Calculated properties

compound; symmetry; system; theory; remark; result; lab value
BiU₂SbTe₂; P4̄m2, tetragonal; 1 + 1 superlattice; MACE-MPA-0 (machine-learned potential); -; bulk modulus B0 59 GPa; -
BiMnNi₆; Fm3̄m, cubic; 1 + 1 superlattice; optPBE-vdW; -; net magnetic moment μ 0.6 μB per atom; -
Fe₂WMoTa₄; P4/mmm, tetragonal; 1 + 1 superlattice; r²SCAN; doubtful; atomic volume 16 A^3/atom; -
HgCdC₂N₄; R3̄m, rhombohedral; 1 + 1 superlattice; HSE06; -; formation energy from the elements 0.3 eV atom⁻¹; -
Zr₄SiGe; P4/nbm, tetragonal; 1 + 1 superlattice; PET-OMat-S (machine-learned potential); -; formation energy from the elements -0.8 eV atom⁻¹; -
GaInRb₂As₂H₂; P3m1, trigonal; 1 + 1 superlattice; PET-OMAD-S (machine-learned potential); -; atomic volume 24 A^3/atom; -
SnO₂; P4₂/nmc, tetragonal; -; RS-DDH; -; calculated band-gap energy 2.9 eV; SnO2 (tetragonal): band gap 3.6 eV (bulk value)
Ti2In; Cmcm; -; PET-OMat-S (machine-learned potential); -; Debye temperature from elastic wave velocities 321.1 K; -
AlCoFeMnSc₂; P2₁/m, monoclinic; 1 + 1 superlattice; PET-OMat-S (machine-learned potential); -; "Voigt–Reuss–Hill shear modulus 50.89 GPa; Young's modulus (Voigt–Reuss–Hill average) 127.0 GPa; VRH Poisson's ratio 0.248; longitudinal wave velocity of the polycrystalline aggregate 5.344 km s⁻¹; transverse sound velocity vt of the polycrystalline aggregate 3.092 km s⁻¹; Debye temperature from elastic wave velocities 415.2 K"; -
SrCaIr2O6; Amm2; 1 + 1 superlattice; HSEsol; -; near-Fermi-level density of states (DOS, window half-width ≈ 0.4 eV) 0.245 states/eV per atom; -
BaRbP; F4̄3m, cubic; -; GGA-PBEsol; doubtful; hole eff. mass (directional harmonic avg.) 1.127 m₀; -
Mg₂SrBaO₈; C2, monoclinic; 1 + 1 superlattice; r²SCAN; -; CBM effective mass 1.53 m₀; -
InHf₂C; R3̄m, rhombohedral; -; r²SCAN; -; atomic volume 18 A^3/atom; -
Zr₆CN; P312, trigonal; -; MS-B86bl; doubtful: it includes the strain energy of another functional's geometry; formation energy from the elements -0.7 eV atom⁻¹; -
Cu₄AgCo; Amm2, orthorhombic; 1 + 1 superlattice; HSE06; doubtful: it includes the strain energy of another functional's geometry; formation energy from the elements 0.1 eV atom⁻¹; -
VNbZr₂C₂N₂; Pmm2, orthorhombic; 1 + 1 superlattice; r²SCAN; -; calculated band-gap energy 0.0 eV; -
NiAs-type IrSn; P63/mmc; -; HSE06; -; near-Fermi-level density of states (DOS, window half-width ≈ 0.4 eV) 0.307 states/eV per atom; -
GaNi₃Te₂; -; 2D slab, two layers, turned 180°, Te over Ga; HSE06+D3(BJ); -; near-Fermi-level density of states (DOS, window half-width ≈ 0.2 eV) 0.409 states/eV per atom; -
RhCuCo₄Ti₂; P4/mmm, tetragonal; 2 + 2 superlattice; TM; -; "near-Fermi-level density of states (DOS, window half-width ≈ 0.4 eV) 0.875 states/eV per atom; degree of spin polarisation around EF -42.04 %; max. atomic spin moment ms 1.113 μ_B"; -
GaPd₂Sr; Pmmn, orthorhombic; -; GGA-PBEsol; -; near-Fermi-level density of states (DOS, window half-width ≈ 0.4 eV) 0.348 states/eV per atom; -
Pt₂Fe₄NbTa; P4/mmm, tetragonal; 1 + 1 superlattice; GGA-PBEsol; -; net magnetic moment μ 0.7 μB per atom; -
rocksalt GaTe; Fm3̄m, cubic; -; LDA; doubtful: it includes the strain energy of another functional's geometry; formation energy from the elements -0.2 eV atom⁻¹; GaTe (C2/m): formation enthalpy -78 kJ/mol (298 K, calorimetry)
TaRuGe; Pnma; -; r²SCAN; -; atomic volume 15 A^3/atom; -
TiO; P-62m; -; vdW-DF3-opt2; -; atomic volume 10 A^3/atom; TiO (Fm-3m): volume 9.89 Å³/atom (diffraction)
2H-TaS₂; -; -; HSE06+D3(BJ); -; atomic volume 18 A^3/atom; volume 19.18 Å³/atom (diffraction)
RhCoLa₂Sr₂; C2/m, monoclinic; 2 + 2 superlattice; r2SCAN+rVV10; -; formation energy from the elements -0.1 eV atom⁻¹; -
FePd5; Cmmm; -; r²SCAN; -; net magnetic moment μ 0.9 μB per atom; -
Mn₂SSe₂; -; 2D slab, two layers, turned 180°, Se over S; r²SCAN; -; net magnetic moment μ 1.6 μB per atom; -
PtIrRh₆; P4/mmm, tetragonal; 1 + 1 superlattice; PET-MAD-S 1.6 (machine-learned potential); -; atomic volume 14 A^3/atom; -
PtCsFrH₂; I4mm, tetragonal; 3 + 3 superlattice; GGA-PBEsol; -; CBM effective mass 0.38 m₀; -
GaAlPd₂; P4/mmm, tetragonal; 2 + 2 superlattice; PET-OMat-S (machine-learned potential); -; "Voigt–Reuss–Hill shear modulus 36.79 GPa; Young's modulus (Voigt–Reuss–Hill average) 101.2 GPa; VRH Poisson's ratio 0.375; longitudinal wave velocity of the polycrystalline aggregate 4.617 km s⁻¹; transverse sound velocity vt of the polycrystalline aggregate 2.062 km s⁻¹; Debye temperature from elastic wave velocities 281.8 K"; -
Ge₂SnPbC₂; Pmm2, orthorhombic; 2 + 2 superlattice; GGA-PBEsol; doubtful: the cells may differ in a second way, such as a distortion that only some of them made, so their differences needn't come from the stated change; formation energy from the elements 0.8 eV atom⁻¹; -